First-principles data

According to MS-PBEl, a neutral Fe vacancy (4-fold site) in Fe5Al3B2 in P4/mbm (40-atom cell) (remark: doubtful) has a density of states within about 0.4 eV of the Fermi level of 0.501 states/eV per atom, a spin polarisation near the Fermi level of -43.93 %, a net spin moment of the cell of 22.57 μB and a largest spin moment on one atom of 1.549 μB.
According to LDA, VWRh<sub>4</sub> in P2/m, No. 10 has a calculated band gap of 0.00 eV.
According to HSEsol, a (110)-oriented SrLa<sub>4</sub>Se<sub>5</sub> surface in I4/mmm, No. 139 (12.1 Å thick) has a work function of 2.38 eV.
According to PBEsol, MgCd<sub>3</sub>S<sub>3</sub>Se in Cm, No. 8 (remark: without LO-TO splitting) has a top optical phonon of 323 cm⁻¹.
According to r2SCAN, CuAgZnSiS<sub>2</sub>Te<sub>2</sub> in C2, No. 5 has an energy of mixing from Cu2ZnSiS2Te2 and Ag2ZnSiS2Te2 in the Fmm2 structure of 4.741 meV/atom.
According to PBEsol, a neutral N vacancy (site 3 of 8) in InGa5Al2N8 in P3m1 (48-atom cell, from the pure elements) has a defect formation energy of 3.78 eV.
According to r²SCAN+D3(BJ)-ATM, Ca<sub>2</sub>HgBr<sub>6</sub> in C2/m, No. 12 (remark: doubtful) has a hole mass (harmonic mean over directions) of 1.205 m_e.
According to r²SCAN+rVV10, a (100)-oriented MgLaIrSi<sub>2</sub> surface in I-4m2, No. 119 (8.2 Å thick) (remark: doubtful: it includes the strain energy of another functional's geometry) has a surface energy of 1.61 J/m².
At the LDA level, the v<sub>As</sub><sup>×</sup> defect (site 4 of 4) in a sheet of GeAs<sub>2</sub> (germanium diarsenide) (48-atom host supercell) shows an electron affinity of 4.91 eV.
According to PBEsol, MgScCu<sub>2</sub>Ga<sub>2</sub> in P-3m1, No. 164 (remark: without LO-TO splitting) has a top optical phonon of 303 cm⁻¹.
According to LDA, Si substituting for As in ScPd5As in P4/mmm (1 in 4) (remark: doubtful: it includes the strain energy of another functional's geometry) has a substitution energy of -0.99 eV.
At the r²SCAN+D4 level, a (100)-oriented Cs<sub>2</sub>TeCl<sub>4</sub>Br<sub>2</sub> surface in I4/mmm, No. 139 (11.3 Å thick) shows an ionization potential of 6.50 eV.
According to r²SCAN+D3(BJ), a (001)-oriented Pd<sub>6</sub>CuAl<sub>2</sub> surface in Fmmm, No. 69 (12.1 Å thick) has a surface energy of 2.10 J/m².
According to PBEsol, Mn4Rh3AuSb4 in P-43m has an energy of mixing from MnRhSb and MnAuSb in the F-43m structure of -24.5 meV/atom.
According to r²SCAN0, V<sub>2</sub>Si<sub>2</sub>O<sub>7</sub> in C2/m, No. 12 (remark: doubtful) has a calculated widest gap near the Fermi level of 4.152 eV.
According to r²SCAN+D3(BJ)-ATM, a (010)-oriented Mo<sub>6</sub>Ag surface in Fmmm, No. 69 (4.4 Å thick) has a density of states within about 0.2 eV of the Fermi level of 0.907 states/eV per atom.
At the HSE06 level, a (110) surface slab of LiCaCoH<sub>6</sub> (about 9 Å thick, with fluorine in place of the outermost hydrogen) shows a calculated smallest direct gap of 4.345 eV.
At the r²SCAN+D3(BJ)-ATM+SOC level, the Al<sub>Ga</sub> defect in Y<sub>2</sub>IrGa<sub>3</sub> in P6<sub>3</sub>/mmc, No. 194 (1/18 substitution) (remark: doubtful: it includes the strain energy of another functional's geometry) shows a substitution energy of -0.06 eV.
According to PBEsol, schreibersite (Fe<sub>2</sub>NiP) has a net moment of 0.88 μB per atom.
At the DD-RSH-CAM level, Sn<sub>2</sub>MgO<sub>3</sub> in Pmn2<sub>1</sub>, No. 31 shows an onset of strong absorption (10 per μm) of 2.708 eV, a reflectance at 589 nm of 17.91 %, a refractive index at 589 nm of 2.467, an extinction coefficient at 589 nm of 0.000, a refractive index at 193 nm of 1.638 and an extinction coefficient at 193 nm of 0.946.
At the HSE06 level, the P<sub>Se</sub> defect (site 3 of 3) in a sheet of Zr<sub>2</sub>SSe<sub>3</sub> (1/18 substitution) (remark: doubtful: the k-mesh, or the interpolation on it, may be too coarse) shows a calculated widest gap near the Fermi level of 1.159 eV.
According to MACE-MPA-0 (machine-learned potential), Fe<sub>3</sub>Pt<sub>6</sub>Mn<sub>2</sub>Ni in C2/m, No. 12 (remark: not the ground state) has an energy of formation of -0.26 eV per atom.
At the r2SCAN level, Y<sub>2</sub>Pd<sub>3</sub>PtGe<sub>4</sub> in C222, No. 21 shows a density of states within about 0.4 eV of the Fermi level of 0.466 states/eV per atom.
At the r²SCAN+SOC level, a (010)-oriented YIr<sub>2</sub>B<sub>2</sub> surface in Fddd, No. 70 (9.2 Å thick) shows a density of states within about 0.2 eV of the Fermi level of 0.364 states/eV per atom.
At the rVV10 level, a two-dimensional structure of WMo<sub>2</sub>S<sub>5</sub>Te in Cm, No. 8 (thickness 1 layer) shows a cleavage energy of 0.45 J/m².
According to r2SCAN, the Ti<sub>Sc</sub> defect in a sheet of ScI<sub>3</sub> (scandium iodide) (1/8 substitution) has an electron affinity of 4.76 eV.
At the r2SCAN level, the (101) surface of Ag3Cu2 in P4/nmm (11.2 Å film) shows a work function of 4.23 eV.
According to HISS, the (11-20) surface of BaIrNiCu in R3m (8.4 Å film) (remark: doubtful: it includes the strain energy of another functional's geometry) has a surface energy of 1.31 J/m².
According to vdW-DF3-opt2, the Ge<sub>In</sub> defect (site 2 of 4) in InGaN<sub>2</sub> in Cm, No. 8 (1/8 substitution) has a calculated widest gap near the Fermi level of 0.287 eV and a calculated gap between filled and empty levels of 0.000 eV. In the lab, In0.5Ga0.5N (alloy, wurtzite, P63mc) shows a band gap of 1.75 eV (film, 295 K, optical absorption).
At the PBEsol level, the Re<sub>W</sub> defect in TiNbWAl<sub>5</sub> in P4/mmm, No. 123 (1/4 substitution) shows a substitution energy of 0.14 eV.
According to r²SCAN+SOC, the Rh<sub>Ti</sub><sup>×</sup> defect in TiRh<sub>2</sub>Si in I4/mmm, No. 139 (32-atom supercell, elemental reference states) (remark: doubtful: it includes the strain energy of another functional's geometry) has a defect formation energy of 1.68 eV.
According to PBEsol, a (001)-oriented SrRhAs surface in P2<sub>1</sub>3, No. 198 (13.0 Å thick) has a surface energy of 1.08 J/m².